Calculations on tetragonal Bi₂OS₂ (P4/nmm) with G0W0 with spin-orbit coupling yield a calculated band gap of 0.74 eV. Experiment gives it an optical gap of 0.99 eV (from a Tauc plot that assumes a direct transition, at an unstated temperature, by diffuse reflectance, on a powder).